Simulation summary

[DFT (PBEsol)] anti-CdI2-type ditantalum carbide, at 9 GPa: unit-cell edge length a = 3.063 Å, c lattice constant = 4.873 Å, D_calc = 15.68 g cm⁻³, mean nearest-neighbor separation = 2.160 Å, shortest center-to-vertex distance in the Ta coordination polyhedron = 2.160 Å, d_max from Ta to its first coordination shell = 2.160 Å [observed: Ta2C (Mo2C type, pseudohexagonal, P-3m1) at ambient pressure: a = 3.104, c = 4.941 Å; Ta2C (P-3m1) at ambient pressure: density = 15.1 g/cm³ (298 K)]
[DFT (r2SCAN)] Zr2VCN2 [P-3m1] (remark: doubtful): unit-cell edge length a = 3.192 Å, c lattice constant = 7.631 Å, D_calc = 6.745 g cm⁻³, mean nearest-neighbor separation = 2.217 Å
[DFT (PBEsol)] dyscrasite (Ag3Sb) [Pmm2]: unit-cell edge length a = 3.152 Å, cell parameter along the b axis = 4.682 Å, c lattice constant = 5.103 Å, D_calc = 9.820 g cm⁻³, mean nearest-neighbor separation = 2.899 Å [observed: a = 3.008, b = 4.828, c = 5.214 Å (diffraction, on the paper's own axes), density = 9.74 g/cm³ (dyscrasite)]
[PBE+D3(BJ)] MoSeTe [R3m]: unit-cell edge length a = 3.395 Å, c lattice constant = 19.72 Å, D_calc = 7.655 g cm⁻³, mean nearest-neighbor separation = 2.597 Å
[DFT (PBEsol)] AlBNAs [R3m]: unit-cell edge length a = 3.245 Å, c lattice constant = 16.24 Å, D_calc = 4.261 g cm⁻³, mean nearest-neighbor separation = 1.790 Å, shortest center-to-vertex distance in the Al coordination polyhedron = 1.951 Å, d_max from Al to its first coordination shell = 1.951 Å
[DFT (PBEsol)] calcite-type scandium orthoborate: unit-cell edge length a = 4.765 Å, c lattice constant = 15.22 Å, D_calc = 3.455 g cm⁻³, mean nearest-neighbor separation = 1.531 Å [observed: a = 4.75, c = 15.27 Å (calcite type), density = 3.45 g/cm³ (calcite type)]
[DFT (PBEsol)] aluminium arsenide (AlAs), at 1.5 GPa: unit-cell edge length a = 5.644 Å, D_calc = 3.765 g cm⁻³, mean nearest-neighbor separation = 2.444 Å, shortest center-to-vertex distance in the As coordination polyhedron = 2.444 Å, d_max from As to its first coordination shell = 2.444 Å, volume change = -1.966 % [observed: AlAs (F-43m) at ambient pressure: a = 5.661 Å (powder, Debye-Scherrer X-ray diffraction), density = 3.79 g/cm³ (298 K)]
[DFT (PBEsol)] Sr2ZnN2 [I4/mmm]: unit-cell edge length a = 3.827 Å, c lattice constant = 12.71 Å, D_calc = 4.793 g cm⁻³, mean nearest-neighbor separation = 2.101 Å, Sr–neighbour distance averaged over the 5 closest atoms = 2.674 Å [observed: a = 3.857, c = 12.935 Å (diffraction)]
[DFT (PBEsol)] PbFCl-type CaFCl, at 2 GPa: unit-cell edge length a = 3.813 Å, c lattice constant = 6.657 Å, D_calc = 3.243 g cm⁻³, mean nearest-neighbor separation = 2.512 Å, shortest center-to-vertex distance in the Ca coordination polyhedron = 2.317 Å, d_max from Ca to its first coordination shell = 2.317 Å [observed: CaFCl (PbFCl type, P4/nmm) at ambient pressure: a = 3.9 Å]
[DFT (PBEsol)] Ti2CSn MAX phase [P63/mmc], -2% uniaxial strain along [0001]: unit-cell edge length a = 3.154 Å, c lattice constant = 13.36 Å, D_calc = 6.536 g cm⁻³, mean nearest-neighbor separation = 2.315 Å, shortest center-to-vertex distance in the Ti coordination polyhedron = 2.122 Å, d_max from Ti to its first coordination shell = 2.122 Å [observed: unstrained Ti2CSn (211 MAX phase, P63/mmc): density = 6.36 g/cm³ (theoretical density from lattice parameters); unstrained Ti2CSn (211 MAX phase, hexagonal, P63/mmc): a = 3.164, c = 13.69 Å (powder, 300 K, synchrotron XRD)]
[DFT (PBEsol)] Ga2AlNP2 [Imm2]: unit-cell edge length a = 3.616 Å, cell parameter along the b axis = 3.666 Å, c lattice constant = 15.02 Å, D_calc = 4.044 g cm⁻³, mean nearest-neighbor separation = 2.159 Å
[DFT (PBEsol)] HfRh3 [Pm-3m]: unit-cell edge length a = 3.889 Å, D_calc = 13.76 g cm⁻³, mean nearest-neighbor separation = 2.750 Å [observed: a = 3.916 Å (Cu3Au type)]
[DFT (PBEsol)] LiAlSi [F-43m]: unit-cell edge length a = 5.900 Å, D_calc = 2.005 g cm⁻³, mean nearest-neighbor separation = 2.555 Å [observed: a = 5.931 Å (diffraction)]
[DFT (PBEsol)] RuO2 [P42/mnm], -3% biaxial strain in the (001) plane: unit-cell edge length a = 4.332 Å, c lattice constant = 3.160 Å, D_calc = 7.452 g cm⁻³, mean nearest-neighbor separation = 1.895 Å, shortest center-to-vertex distance in the O coordination polyhedron = 1.895 Å, d_max from O to its first coordination shell = 1.965 Å [observed: unstrained RuO2 (P42/mnm): density = 7 g/cm³; unstrained RuO2 (tetragonal, P42/mnm): a = 4.49, c = 3.11 Å]
[DFT (PBEsol)] alpha-titanium, +3% biaxial strain in the (0001) plane: unit-cell edge length a = 2.988 Å, c lattice constant = 4.479 Å, D_calc = 4.590 g cm⁻³, mean nearest-neighbor separation = 2.827 Å, shortest center-to-vertex distance in the Ti coordination polyhedron = 2.827 Å, d_max from Ti to its first coordination shell = 2.988 Å [observed: unstrained Ti (hcp, P63/mmc): a = 2.95, c = 4.71 Å; unstrained Ti (hex, P63/mmc): density = 4.51 g/cm³]
[DFT (PBEsol)] β-cristobalite silicon(IV) oxide [I-42d], +2% biaxial strain in the (001) plane: unit-cell edge length a = 5.102 Å, c lattice constant = 7.306 Å, D_calc = 2.098 g cm⁻³, mean nearest-neighbor separation = 1.620 Å, shortest center-to-vertex distance in the O coordination polyhedron = 1.620 Å, d_max from O to its first coordination shell = 1.620 Å [observed: unstrained SiO2 (α-tridymite): density = 2.26 g/cm³; unstrained SiO2 (β-cristobalite, I-42d): a = 5.07, c = 7.17 Å]
[DFT (r2SCAN)] NaCl-type barium monosulfide: unit-cell edge length a = 6.422 Å, D_calc = 4.249 g cm⁻³, mean nearest-neighbor separation = 3.211 Å, shortest center-to-vertex distance in the Ba coordination polyhedron = 3.211 Å, d_max from Ba to its first coordination shell = 3.211 Å [observed: a = 6.384 Å, density = 4.36 g/cm³]
[DFT (PBEsol)] gallium monoarsenide (GaAs): unit-cell edge length a = 5.663 Å, D_calc = 5.289 g cm⁻³, mean nearest-neighbor separation = 2.452 Å [observed: a = 5.65 Å (zincblende, 298 K), density = 5.3 g/cm³ (298 K)]
[DFT (PBEsol)] half-Heusler TiNiSn [F-43m]: unit-cell edge length a = 5.870 Å, D_calc = 7.399 g cm⁻³, mean nearest-neighbor separation = 2.542 Å [observed: a = 5.93 Å (half-Heusler, powder), density = 7.14 g/cm³ (AgAsMg type, powder, X-ray density)]
[DFT (PBEsol)] naquite (iron monosilicide): unit-cell edge length a = 4.406 Å, D_calc = 6.518 g cm⁻³, mean nearest-neighbor separation = 2.260 Å [observed: a = 4.489 Å (B20, 298 K), density = 6.2 g/cm³ (ε (cubic), 300 K)]
[DFT (PBEsol)] wurtzite carborundum: unit-cell edge length a = 3.075 Å, c lattice constant = 5.047 Å, D_calc = 3.221 g cm⁻³, mean nearest-neighbor separation = 1.883 Å, shortest center-to-vertex distance in the C coordination polyhedron = 1.883 Å, d_max from C to its first coordination shell = 1.897 Å [observed: a = 3.081, c = 5.039 Å (α, wurtzite), density = 3.2 g/cm³ (2H wurtzite, single crystal, X-ray density, X-ray diffraction)]
[DFT (PBEsol)] wolfram (W), +1% biaxial strain in the (111) plane: unit-cell edge length a = 3.167 Å, D_calc = 19.23 g cm⁻³, mean nearest-neighbor separation = 2.709 Å, shortest center-to-vertex distance in the W coordination polyhedron = 2.709 Å, d_max from W to its first coordination shell = 2.754 Å, ε⊥ (normal to the (111) plane) = -0.841 % [observed: unstrained W (Im-3m): density = 19.4 g/cm³ (wire); unstrained W (bcc, Im-3m): a = 3.16 Å (pyrolytic deposit)]
[DFT (PBEsol)] rock-salt indium(II) telluride, -2% biaxial strain in the (111) plane: unit-cell edge length a = 6.124 Å, D_calc = 7.020 g cm⁻³, mean nearest-neighbor separation = 3.062 Å, shortest center-to-vertex distance in the In coordination polyhedron = 3.062 Å, d_max from In to its first coordination shell = 3.062 Å, ε⊥ (normal to the (111) plane) = 2.246 % [observed: unstrained InTe (cubic rocksalt, Fm-3m): a = 6.18 Å (300 K, powder X-ray diffraction); unstrained InTe (tetragonal, I4/mcm): density = 6.29 g/cm³]
[DFT (PBEsol)] zinc telluride (ZnTe): unit-cell edge length a = 6.065 Å, D_calc = 5.747 g cm⁻³, mean nearest-neighbor separation = 2.626 Å, shortest center-to-vertex distance in the Te coordination polyhedron = 2.626 Å, d_max from Te to its first coordination shell = 2.626 Å [observed: a = 6.103 Å (cubic), density = 5.636 g/cm³ (zincblende)]